First-principles data

compound	space group	case	functional	calculated energy band gap [eV]	experiment
XeF2	I4/mmm	at 2 GPa	HSE06+D3	4.36	-
tetragonal Al8Fe4La	I4/mmm	-0.75% biaxial strain in the (001) plane	AM05	0.00	-
tetragonal Hf3Ir2Mn3Ru4	P4/mmm	-	HSE06	0.00	-
rutile hafnium oxide	-	-	PBE0	6.39	HfO2 (monoclinic, P21/c): band gap 5.7 eV
monoclinic Pt4S5Te3	Pm	-	HSE06+D3(BJ)	0.00	-
triclinic C18H12N4	P-1	at 0.5 GPa	HSE06+D3	2.28	-
tetragonal Mg3O6Sn2Zn	P4mm	at 4.5 GPa	HSE06+D3	2.42	-
trigonal Al2In2STe3	P3m1	-1% biaxial strain in the (0001) plane	LDA	0.54	-
monoclinic B3Ca5FO9	Cm	+4.5% shear strain between [100] and [010]	HSE06	6.03	-
trigonal Mo2SSe7W2	P3m1	-	r²SCAN+rVV10	0.61	-
trigonal N2OTaY	P3_221	-	LDA	1.66	N2OTaY (alloy, Pnma): band gap 2.1 eV (diffuse reflectance)
tetragonal Cu9GaSc2	P4/mmm	on the lattice of Sc2Co9Ga	LDA	0.00	-